Within WC, FeNbO₄ [Cmmm] (in the ferromagnetic phase) is found to have a D(E) averaged from about 0.4 eV below to about 0.4 eV above EF of 0.332 states/eV per atom, a spin polarization P close to the Fermi level of -18.62 % and a largest local spin magnetic moment μ_spin of 3.796 Bohr magnetons.
Within MACE-MPA-0 (machine-learned potential), δ3-MoN (biaxially strained by +2% in the (0001) plane) is found to have an energy difference ΔE with respect to the unstrained lattice of 12.00 meV atom⁻¹ and an average in-plane stress (tensile positive) of 9.244 GPa.
Si was studied in optB88-vdW (remark: without LO-TO splitting), where its highest-frequency Γ mode without LO–TO splitting equals 508 cm⁻¹. In the lab, Si (Fd-3m) shows a highest zone-centre phonon of 520 cm⁻¹ (diamond cubic, single crystal, micro-Raman).
Sc2AlB3N6 [P3m1] (on the lattice of Ga2AlB3N6) was studied in rev-vdW-DF2, where its D(E) averaged from about 0.4 eV below to about 0.4 eV above EF equals 0.324 states/eV per atom.
Within PBEsol, AlBN2 [P-4m2] (-2% biaxial strain in the (100) plane) (remark: doubtful) is found to have a harmonic average of the effective mass of holes over crystal directions of 0.743 mₑ.
Within PBE, V₂MnB₂ [Pnnm] is found to have a lattice parameter a of 6.956 Å, a unit-cell parameter b of 9.133 Å and a c-axis lattice parameter of 2.964 Å.
Within PBE, CoAl2Ni [Cm] is found to have a D(E) averaged from about 0.2 eV below to about 0.2 eV above EF of 0.512 states/eV per atom and an avg. Fermi velocity vF of 3.345 10⁵ m/s.
Within PET-OMat-S (machine-learned potential), RuPtGeSi [P21] is found to have a B0 of 190 GPa.
Within TPSS, ordered Mo₀.₃₇₅W₀.₆₂₅N [C2/m] (+1.2% [001] uniaxial strain) is found to have a D(E) averaged from about 0.4 eV below to about 0.4 eV above EF of 0.443 states/eV per atom, an energy difference ΔE with respect to the unstrained lattice of 3.093 meV atom⁻¹ and a uniaxial stress σ (positive in tension) of 8.628 GPa.
Within r²SCAN, PbHfO₂S [P4/mmm] (pressurized to 3 GPa) is found to have a V/N of 17 Å³ per atom.
Within HSE06@PBE, ordered GeSe₀.₅S₀.₅ [Pmc2₁] ((001) plane strained biaxially by +2.4%, remaining dimensions unchanged) is found to have a calculated band gap of 1.8 eV. Experiment gives unstrained GeSe0.5S0.5 (alloy, Pnma) a band gap of 1.28 eV (optical absorption).
LuCrO₃ [R-3c] was studied in r²SCAN (remark: doubtful), where its calculated direct gap Eg,dir equals 1.944 eV.
K₃LiCr₂O₈ [P-3m1] was studied in PBEsol, where its lowest q = 0 optical phonon frequency ν_opt (minus sign if imaginary) equals 40.50 cm⁻¹.
Within PET-MAD-S 1.6+D3(BJ) (machine-learned potential), K₂TaNbO₆ [P4mm] (biaxially strained by -1.6% in the (001) plane) is found to have an energy difference ΔE with respect to the unstrained lattice of 7.264 meV atom⁻¹ and an average in-plane stress (tensile positive) of -5.726 GPa.
Ba₃MnTa₂O₉ [P-3m1] was studied in PBE+U, where its total magnetic moment per atom equals 0.3 μB/atom.
Within PBEsol, SrPbRu₂O₆ [I-42m] is found to have a lattice parameter a of 5.495 Å, a c-axis lattice parameter of 7.940 Å, a density ρ of 8.215 g/cm^3 and an avg. NN distance rNN of 2.090 Å.
MnCoPd₂ [Pmmm] was studied in PBE, where its density ρ equals 9.724 g/cm^3, its avg. NN distance rNN equals 2.673 Å, its lattice parameter a equals 2.756 Å, its unit-cell parameter b equals 3.688 Å, its c-axis lattice parameter equals 5.490 Å and its mean distance between the palladium site and the 12 closest atoms equals 2.704 Å.
Within HSEsol, HfTiO4 [P-4m2] (on the lattice of HfZrO4) is found to have a calculated band gap of 3.4 eV. When HfTiO4 (orthorhombic, Pbcn) is measured, the optical gap is 3.42 eV (nanostructure, nanocrystalline sputtered film, allowed indirect transition, optical transmission).
Within r²SCAN, AlSc4N5 [I4/m] (remark: without LO-TO splitting) is found to have a highest-frequency Γ mode without LO–TO splitting of 610 cm⁻¹.
Pb₂AlSbO₆ [P4/mmm] was studied in PBE, where its V/N equals 13 Å³ per atom.
Within PBE, PdRuSi [Amm2] is found to have a D(E) averaged from about 0.2 eV below to about 0.2 eV above EF of 0.570 states/eV per atom.
α-CsPbI₃ [Pm-3m] was studied in GW (G0W0@PBE), where its calculated band gap equals 2.2 eV.
ordered Na₀.₅Li₀.₅H [P4/mmm] (biaxially strained by -1% in the (001) plane) was studied in PBE, where its V/N equals 11 Å³ per atom.
Within HSE06@PBE, HfGeSi₂O₈ [P2/m] is found to have a calculated band gap of 3.8 eV.